compound & space group & case & theory & remark & result & observed \\
\hline
Na2PSe3 & Cmce & silicon substitutional on phosphorus, 1/4 substitution & HSE06 & - & calculated largest energy gap near the Fermi level 2.756 eV; calculated energy gap between occupied and unoccupied states 0.000 eV & - \\
ordered Mg0.5Cd0.5Se0.75Te0.25 & C2 & - & ωB97X & - & calculated largest energy gap near the Fermi level 6.569 eV; calculated energy gap between occupied and unoccupied states 6.569 eV & - \\
β′-MoO3 & - & germanium substitutional on molybdenum (site 2 of 2), 1/8 substitution & HSE06 & - & calculated largest energy gap near the Fermi level 2.429 eV; calculated energy gap between occupied and unoccupied states 2.429 eV; total spin magnetic moment of the cell 2 Bohr magnetons; largest single-site spin moment (m_max) 0.739 Bohr magnetons & undoped MoO3 (α, Pnma): band gap 3.1 eV \\
antiferrodistortive TiSrO3 & - & hydrogen substitutional on oxygen (6-fold site), 1/24 substitution & HISS & - & calculated largest energy gap near the Fermi level 3.891 eV; calculated energy gap between occupied and unoccupied states 0.000 eV & undoped TiSrO3 (perovskite, I4/mcm): band gap 3.26 eV (single crystal, 3 K, optical absorption) \\
Sc2SrO4 & Fd-3m & tin substitutional on scandium, 1/8 substitution & vdW-DF3-opt2 & - & calculated largest energy gap near the Fermi level 2.090 eV; calculated energy gap between occupied and unoccupied states 0.000 eV & - \\
epsilon-InSe & P-6m2 & - & HSE06 & - & calculated largest energy gap near the Fermi level 1.163 eV; calculated energy gap between occupied and unoccupied states 1.163 eV & band gap 1.31 eV (4 K, near-band-edge photoluminescence peak) \\
ZnTe & Pmmn & - & HSE06 & - & calculated largest energy gap near the Fermi level 2.225 eV; calculated energy gap between occupied and unoccupied states 2.225 eV & ZnTe (cubic, F-43m): band gap 2.26 eV (300 K) \\
MgCd2HgTe4 & I-4 & I substituting for Te, 1 in 16 & r²SCAN+D3(BJ)-ATM & - & calculated largest energy gap near the Fermi level 1.169 eV; calculated energy gap between occupied and unoccupied states 0.000 eV & - \\
Li2FeBr4 & Cmmm & neutral Br vacancy (4-fold site), 28-atom cell & r²SCAN+rVV10 & doubtful: the run may have ended in a false, metastable or unconverged electronic or spin state & calculated largest energy gap near the Fermi level 1.042 eV; calculated energy gap between occupied and unoccupied states 0.052 eV & - \\
ordered Ga0.75Al0.25P0.75As0.25 & Pmm2 & - & PBEsol & - & calculated largest energy gap near the Fermi level 1.341 eV; calculated energy gap between occupied and unoccupied states 1.341 eV & - \\
LaHfNO2 & I212121 & neutral N vacancy, 30-atom cell & PBEsol0 & - & calculated largest energy gap near the Fermi level 1.476 eV; calculated energy gap between occupied and unoccupied states 0.754 eV; total spin magnetic moment of the cell 1 Bohr magnetons; largest single-site spin moment (m_max) 0.099 Bohr magnetons & undoped LaHfNO2 (Pnma): band gap 3.35 eV \\
akimotoite (MgSiO3) & - & tellurium substitutional on silicon, 1/8 substitution & r²SCAN-L & - & calculated largest energy gap near the Fermi level 3.548 eV; calculated energy gap between occupied and unoccupied states 3.548 eV & undoped MgSiO3 (enstatite, Pbca): band gap 8.8 eV (300 K, normal-incidence specular reflectance) \\
ZnCd2O3 & Imm2 & - & r²SCAN+D4 & - & calculated largest energy gap near the Fermi level 0.236 eV; calculated energy gap between occupied and unoccupied states 0.236 eV & - \\
BiMgRb & P4/nmm & - & BLYP & - & calculated largest energy gap near the Fermi level 0.485 eV; calculated energy gap between occupied and unoccupied states 0.485 eV & - \\
InScLa2O6 & P2_1/c & lead substitutional on indium, 1/4 substitution & r²SCAN+rVV10 & - & calculated largest energy gap near the Fermi level 1.940 eV; calculated energy gap between occupied and unoccupied states 0.227 eV & - \\
Cd2Ba2Sb3 & C2/m & silver substitutional on cadmium (site 1 of 2), 12.5% Ag doping & HSE06 & - & calculated largest energy gap near the Fermi level 0.382 eV; calculated energy gap between occupied and unoccupied states 0.000 eV & - \\
Ag2ZnCl4 & I-4 & Ga substituting for Zn, 1 in 5 & HISS & - & calculated largest energy gap near the Fermi level 2.716 eV; calculated energy gap between occupied and unoccupied states 1.245 eV; total spin magnetic moment of the cell 1 Bohr magnetons; largest single-site spin moment (m_max) 0.336 Bohr magnetons & - \\
RbLaS2 & R-3m & neutral La vacancy, 28-atom cell & LDA (VWN) & - & calculated largest energy gap near the Fermi level 2.528 eV; calculated energy gap between occupied and unoccupied states 0.000 eV & RbLaS2 (R-3m): band gap 3.84 eV (doped, band edge in photoluminescence excitation) \\
BeAs2 & P2_1/c & neutral vacancy on the arsenic sublattice (site 3 of 4), 48 atoms/cell & GW (G₀W₀@r²SCAN) & - & calculated largest energy gap near the Fermi level 0.484 eV; calculated energy gap between occupied and unoccupied states 0.484 eV & - \\
CuSrSF & P4/nmm & phosphorus substitutional on sulfur, 1/8 substitution & HSE06 & - & calculated largest energy gap near the Fermi level 2.260 eV; calculated energy gap between occupied and unoccupied states 0.000 eV; largest single-site spin moment (m_max) 0.160 Bohr magnetons & undoped CuSrSF (P4/nmm): band gap 3.1 eV \\
CaP2O4H4 & C2/c & chlorine substitutional on oxygen (2-fold site), 1/16 substitution & HSE06+D3(BJ) & - & calculated largest energy gap near the Fermi level 2.437 eV; calculated energy gap between occupied and unoccupied states 2.420 eV; total spin magnetic moment of the cell 1 Bohr magnetons; largest single-site spin moment (m_max) 0.173 Bohr magnetons & - \\
TiCaO3 & Imma & - & HSE06 & - & calculated largest energy gap near the Fermi level 3.752 eV; calculated energy gap between occupied and unoccupied states 3.752 eV & TiCaO3 (Pnma): band gap 3.49 eV \\
Ta2MgN4 & Cmcm & neutral hydrogen at an interstitial site, 42 atoms/cell & HSE06 & - & calculated largest energy gap near the Fermi level 0.853 eV; calculated energy gap between occupied and unoccupied states 0.000 eV & - \\
SnPb4Se4Te & Cm & aluminum substitutional on lead (site 2 of 4), 1/12 substitution & r2SCAN & - & calculated largest energy gap near the Fermi level 0.672 eV; calculated energy gap between occupied and unoccupied states 0.000 eV & undoped SnPb4Se4Te (alloy, Fm-3m): band gap 0.14 eV (300 K, handbook value) \\
ordered Mg0.125Zn0.875S0.5Se0.5 & P3m1 & iodine substitutional on selenium (site 3 of 4), 25% I doping & r2SCAN & - & calculated largest energy gap near the Fermi level 1.103 eV; calculated energy gap between occupied and unoccupied states 0.000 eV & - \\
NiFr2F6 & Fm-3m & neutral hydrogen at an interstitial site, 36 atoms/cell & HSE06 & - & calculated largest energy gap near the Fermi level 2.421 eV; calculated energy gap between occupied and unoccupied states 2.421 eV; total spin magnetic moment of the cell 1 Bohr magnetons; largest single-site spin moment (m_max) 0.374 Bohr magnetons & - \\
ilmenite TiMgO3 & - & lead substitutional on titanium, 1/8 substitution & PBEsol & - & calculated largest energy gap near the Fermi level 3.010 eV; calculated energy gap between occupied and unoccupied states 3.010 eV & undoped TiMgO3 (geikielite, R-3): band gap 3.7 eV \\
NbSrNO2 & Ima2 & germanium substitutional on nitrogen, 1/6 substitution & HSE06 & - & calculated largest energy gap near the Fermi level 0.637 eV; calculated energy gap between occupied and unoccupied states 0.000 eV & undoped NbSrNO2 (alloy, I4/mcm): band gap 1.9 eV (optical absorption edge) \\
PtZrS3Te & P3m1 & - & HSE06 & - & calculated largest energy gap near the Fermi level 0.553 eV; calculated energy gap between occupied and unoccupied states 0.553 eV & - \\
ScBi2S4Br & C2/m & neutral S-on-Br antisite, 48-atom cell & HSE06 & - & calculated largest energy gap near the Fermi level 1.442 eV; calculated energy gap between occupied and unoccupied states 1.442 eV; total spin magnetic moment of the cell 1 Bohr magnetons & - \\
Al5GaP3As3 & Pm & neutral vacancy on the arsenic sublattice (site 1 of 3), 24 atoms/cell & mTASK & doubtful & calculated largest energy gap near the Fermi level 0.668 eV & - \\
As2SSe2 & C2/m & silicon substitutional on arsenic (6-fold site), 1/12 substitution & PBEsol+D3(BJ) & - & calculated largest energy gap near the Fermi level 0.459 eV; calculated energy gap between occupied and unoccupied states 0.000 eV & undoped As2SSe2 (amorphous): optical gap 1.94 eV \\